{"formula": "Ca6 Hf1 O8", "sg": "Fm-3m, no. 225", "xc": "r²SCAN", "position of the strongest Raman peak [cm^-1]": 341, "area % of the strongest Raman peak": 52, "Raman efficiency of the strongest peak [×10⁻⁹ per cm per sr]": 17, "total Raman scattering efficiency S [×10⁻⁹ per cm per sr]": 32, "Tr(ε∞)/3": 3.39}
{"formula": "Ba2 O5 Te2", "sg": "Pm, no. 6", "xc": "r²SCAN", "position of the strongest Raman peak [cm^-1]": 631, "area % of the strongest Raman peak": 25, "Raman efficiency of the strongest peak [×10⁻⁹ per cm per sr]": 380, "total Raman scattering efficiency S [×10⁻⁹ per cm per sr]": 1500, "Tr(ε∞)/3": 3.92}
{"formula": "O7 Sr1 Ti2 Zn2", "sg": "Imm2, no. 44", "xc": "r²SCAN", "position of the strongest Raman peak [cm^-1]": 712, "area % of the strongest Raman peak": 10, "Raman efficiency of the strongest peak [×10⁻⁹ per cm per sr]": 95, "total Raman scattering efficiency S [×10⁻⁹ per cm per sr]": 950, "Tr(ε∞)/3": 4.49}
{"formula": "ordered Ba0.8Sr0.2O", "sg": "I4/m, no. 87", "xc": "r²SCAN", "position of the strongest Raman peak [cm^-1]": 292, "area % of the strongest Raman peak": 51, "Raman efficiency of the strongest peak [×10⁻⁹ per cm per sr]": 16, "total Raman scattering efficiency S [×10⁻⁹ per cm per sr]": 32, "Tr(ε∞)/3": 3.83}
{"formula": "GeO2", "sg": "Cc", "xc": "r²SCAN", "position of the strongest Raman peak [cm^-1]": 388, "area % of the strongest Raman peak": 67, "Raman efficiency of the strongest peak [×10⁻⁹ per cm per sr]": 210, "total Raman scattering efficiency S [×10⁻⁹ per cm per sr]": 320, "Tr(ε∞)/3": 2.61, "observed": "GeO2 (P42/mnm): electronic permittivity 4.1 (in the basal plane)"}
{"formula": "Li2ZnGeO4", "sg": "Pmn21", "xc": "r²SCAN", "position of the strongest Raman peak [cm^-1]": 739, "area % of the strongest Raman peak": 39, "Raman efficiency of the strongest peak [×10⁻⁹ per cm per sr]": 83, "total Raman scattering efficiency S [×10⁻⁹ per cm per sr]": 210, "Tr(ε∞)/3": 3.10}
{"formula": "Rh1 Sc1 Te1", "sg": "F-43m, no. 216", "xc": "r²SCAN", "position of the strongest Raman peak [cm^-1]": 169, "area % of the strongest Raman peak": 96, "Raman efficiency of the strongest peak [×10⁻⁹ per cm per sr]": 41000, "total Raman scattering efficiency S [×10⁻⁹ per cm per sr]": 42000, "Tr(ε∞)/3": 15.08}
{"formula": "Ga1 In1 O5 Sr2", "sg": "Cmc2_1, no. 36", "xc": "r²SCAN", "position of the strongest Raman peak [cm^-1]": 510, "area % of the strongest Raman peak": 14, "Raman efficiency of the strongest peak [×10⁻⁹ per cm per sr]": 28, "total Raman scattering efficiency S [×10⁻⁹ per cm per sr]": 190, "Tr(ε∞)/3": 3.84}
{"formula": "Lu2SiO5", "sg": "P21/c", "xc": "r²SCAN", "position of the strongest Raman peak [cm^-1]": 868, "area % of the strongest Raman peak": 12, "Raman efficiency of the strongest peak [×10⁻⁹ per cm per sr]": 21, "total Raman scattering efficiency S [×10⁻⁹ per cm per sr]": 180, "Tr(ε∞)/3": 3.50}
{"formula": "In3 O4 P1", "sg": "P6_3, no. 173", "xc": "r²SCAN", "position of the strongest Raman peak [cm^-1]": 60, "area % of the strongest Raman peak": 38, "Raman efficiency of the strongest peak [×10⁻⁹ per cm per sr]": 7000, "total Raman scattering efficiency S [×10⁻⁹ per cm per sr]": 19000, "Tr(ε∞)/3": 6.75}
{"formula": "Ba2 N3 Nb1", "sg": "C2/c, no. 15", "xc": "r²SCAN", "position of the strongest Raman peak [cm^-1]": 776, "area % of the strongest Raman peak": 18, "Raman efficiency of the strongest peak [×10⁻⁹ per cm per sr]": 680, "total Raman scattering efficiency S [×10⁻⁹ per cm per sr]": 3700, "Tr(ε∞)/3": 5.92}
{"formula": "olivine Mg2SiO4", "xc": "r²SCAN", "position of the strongest Raman peak [cm^-1]": 825, "area % of the strongest Raman peak": 40, "Raman efficiency of the strongest peak [×10⁻⁹ per cm per sr]": 24, "total Raman scattering efficiency S [×10⁻⁹ per cm per sr]": 59, "Tr(ε∞)/3": 2.72}
{"formula": "C2H6KN4O4P", "sg": "Fdd2", "xc": "r²SCAN+rVV10 and r²SCAN", "position of the strongest Raman peak [cm^-1]": 3343, "area % of the strongest Raman peak": 17, "Raman efficiency of the strongest peak [×10⁻⁹ per cm per sr]": 72, "total Raman scattering efficiency S [×10⁻⁹ per cm per sr]": 420, "Tr(ε∞)/3": 2.55}
{"formula": "Mg3 N4 W1", "sg": "Pmn2_1, no. 31", "xc": "r²SCAN", "position of the strongest Raman peak [cm^-1]": 911, "area % of the strongest Raman peak": 51, "Raman efficiency of the strongest peak [×10⁻⁹ per cm per sr]": 240, "total Raman scattering efficiency S [×10⁻⁹ per cm per sr]": 470, "Tr(ε∞)/3": 4.57}
{"formula": "Ba2 La2 O12 W2 Zn1", "sg": "R-3, no. 148", "xc": "r²SCAN", "position of the strongest Raman peak [cm^-1]": 837, "area % of the strongest Raman peak": 24, "Raman efficiency of the strongest peak [×10⁻⁹ per cm per sr]": 300, "total Raman scattering efficiency S [×10⁻⁹ per cm per sr]": 1300, "Tr(ε∞)/3": 4.59}
{"formula": "HfTiO4", "sg": "P1", "xc": "r²SCAN", "position of the strongest Raman peak [cm^-1]": 416, "area % of the strongest Raman peak": 8, "Raman efficiency of the strongest peak [×10⁻⁹ per cm per sr]": 170, "total Raman scattering efficiency S [×10⁻⁹ per cm per sr]": 2200, "Tr(ε∞)/3": 5.36}